{"compound": "LaYAl2O6", "space_group": "P4/mmm, tetragonal", "method": "r²SCAN", "calculated minimum direct band gap [eV]": 4.054}
{"compound": "ordered GaP0.5As0.5", "space_group": "P3m1, trigonal", "system": "ε_biax = +0.8% in the (0001) plane", "experiment": "GaP0.5As0.5 (alloy, F-43m): smallest direct gap = 2.04 eV (polycrystal, 1e+17 carriers per cm³, 300 K, electroreflectance)", "method": "GW (G₀W₀@PBE)", "calculated minimum direct band gap [eV]": 1.262}
{"compound": "zinc-blende InP", "space_group": "F-43m", "experiment": "band gap = 1.35 eV (cubic (-43m))", "method": "GW (G₀W₀@PBE)", "calculated minimum direct band gap [eV]": 1.300}
{"compound": "PbSiC2", "space_group": "P3m1", "method": "HSE06@PBE", "calculated minimum direct band gap [eV]": 1.112}
{"compound": "GeSi3O8", "space_group": "Immm", "method": "PBE0@PBE", "calculated minimum direct band gap [eV]": 6.666}
{"compound": "CaHfO2S", "space_group": "P4/mmm", "system": "at 9 GPa", "method": "RPBE", "calculated minimum direct band gap [eV]": 2.649}
{"compound": "Mg2AsCl", "space_group": "P3m1", "method": "r²SCAN+D3(BJ)", "calculated minimum direct band gap [eV]": 1.882}
{"compound": "ordered Cd0.5Mg0.5F2", "space_group": "Cmmm, orthorhombic", "method": "GW (G₀W₀@PBE)", "calculated minimum direct band gap [eV]": 7.870}
{"compound": "ordered PbHf0.5Ti0.5O3", "space_group": "Fm-3m, cubic", "system": "biaxially strained by +2.25% in the (001) plane, cell otherwise fixed", "method": "PBEsol0", "remark": "doubtful: the step to a band edge, which was taken from another method's bands, may not hold here", "calculated minimum direct band gap [eV]": 4.527}
{"compound": "ordered Sb2Se1.5Te1.5", "system": "2D sheet, +3% in-plane biaxial strain", "method": "GGA-PBEsol", "calculated minimum direct band gap [eV]": 0.838}
{"compound": "ordered Na0.5Li0.5BO2", "space_group": "I-4, tetragonal", "method": "GGA-PBEsol", "calculated minimum direct band gap [eV]": 6.627}
{"compound": "chalcopyrite ZnGeP2", "system": "uniaxial [001] strain of +0.5%", "experiment": "unstrained ZnGeP2 (chalcopyrite, I-42d): smallest direct gap = 2.37 eV (298 K)", "method": "HSE06@PBE", "calculated minimum direct band gap [eV]": 2.090}
{"compound": "B12GeC2", "space_group": "Cm, monoclinic", "system": "uniaxial [001] strain of -1.2%", "method": "HSE06@PBE", "calculated minimum direct band gap [eV]": 3.517}
{"compound": "Ca3P2", "space_group": "P-3m1, trigonal", "system": "uniaxial [11-20] strain of -2%", "method": "PBE0", "calculated minimum direct band gap [eV]": 3.324}
{"compound": "GeO2", "space_group": "P3121", "system": "at 6 GPa", "experiment": "GeO2 (rutile, P42/mnm) at ambient pressure: band gap = 4.68 eV (10 K, optical absorption)", "method": "r²SCAN+D3(BJ)", "calculated minimum direct band gap [eV]": 4.494}
{"compound": "Rb2AgInCl6 double perovskite", "system": "ε_biax = -1.5% in the (001) plane", "method": "HSE06@PBE", "calculated minimum direct band gap [eV]": 2.216}
{"compound": "cuprite Cu2O", "system": "uniaxial [111] strain of +1%", "experiment": "unstrained Cu2O (Pn-3m): band gap = 2.17 eV (300 K, direct)", "method": "PBE0", "calculated minimum direct band gap [eV]": 2.617}
{"compound": "In4TeSeS2", "space_group": "P3m1", "method": "PBE+D3(BJ)", "remark": "doubtful: the gap is so narrow that the bands may be crossed or inverted", "calculated minimum direct band gap [eV]": 0.044}
{"compound": "ScAlO3", "space_group": "R32, rhombohedral", "system": "uniaxial [0001] strain of +1.5%", "method": "SCAN", "calculated minimum direct band gap [eV]": 5.186}
{"compound": "ordered W0.5Mo0.5Se1.5Te0.5", "space_group": "P3m1, trigonal", "system": "-4.5% axial strain along [1-100] at fixed cross-section", "method": "HSE06@PBE", "calculated minimum direct band gap [eV]": 1.565}
{"compound": "InS", "space_group": "R3m, rhombohedral", "system": "in the InSe lattice", "experiment": "unstrained InS (β, orthorhombic): smallest direct gap = 2.58 eV", "method": "HSE06@PBE", "calculated minimum direct band gap [eV]": 0.842}
{"compound": "ordered SnZr0.5Ti0.5O3", "space_group": "P4mm, tetragonal", "system": "in the Pb2ZrTiO6 lattice", "method": "GW (G₀W₀@PBE)", "calculated minimum direct band gap [eV]": 3.075}
{"compound": "ordered Hf0.75Zr0.25O2", "space_group": "P-42m, tetragonal", "system": "biaxially strained by +2.4% in the (001) plane, cell otherwise fixed", "method": "HSE06@PBE", "calculated minimum direct band gap [eV]": 6.096}
{"compound": "α-B", "system": "uniaxial [1-100] strain of -0.75%", "experiment": "B (amorphous): smallest direct gap = 1.38 eV (film, from spectral dependence of imaginary permittivity, optical constants)", "method": "GGA-PBEsol", "calculated minimum direct band gap [eV]": 1.608}